Simulation summary

IrBiSb (P21/c, monoclinic) by r2SCAN => average volume per atom 23.7 Å³/atom
CoAs2O6 (P-31m, trigonal) by r²SCAN+rVV10 => average volume per atom 9.8 Å³/atom
La5Cu6 (Cmmm) by r2SCAN => average volume per atom 23.9 Å³/atom
ScPt2In7 (I4/mmm, tetragonal) by r2SCAN => average volume per atom 22.1 Å³/atom
SrGa2Al2 (I4/mmm, tetragonal) by r2SCAN => average volume per atom 20.9 Å³/atom
Tb2Zr2O7 (Fd-3m, cubic) by HSE06 => average volume per atom 13.1 Å³/atom
Mg2TeO5 (Cmcm, orthorhombic) by r²SCAN+rVV10 => average volume per atom 12.1 Å³/atom
brucite-type manganous hydroxide by r2SCAN => average volume per atom 8.9 Å³/atom; vs measured: volume = 8.20 Å³/atom (300 K, diffraction)
Zr6RuO (P-1) by r2SCAN => average volume per atom 19.2 Å³/atom
Ni7Pd5 (C2/m) by r2SCAN => average volume per atom 12.7 Å³/atom
Li2PdO2 (Immm, orthorhombic) by r2SCAN => average volume per atom 10.3 Å³/atom; vs measured: volume = 10.41 Å³/atom (diffraction)
TbNi2Al (P63/mmc, hexagonal) by r2SCAN => average volume per atom 16.5 Å³/atom
Sc3Se2S (Immm) by r²SCAN+rVV10 => average volume per atom 19.3 Å³/atom
TiTa4S10 (P-1, triclinic) by r2SCAN => average volume per atom 20.5 Å³/atom
Sc7V8MoO32 (C2, monoclinic) by r2SCAN => average volume per atom 10.4 Å³/atom
Lu2Ni4SiP3 (P4mm, tetragonal) by r2SCAN => average volume per atom 13.6 Å³/atom